YTcB2 [Pnma, no. 62] by r²SCAN → V/N 12.6 Å³ per atom
BaHo2NiO5 [Immm, no. 71] by r²SCAN → V/N 13.4 Å³ per atom [measured: volume 13.66 Å³/atom (diffraction)]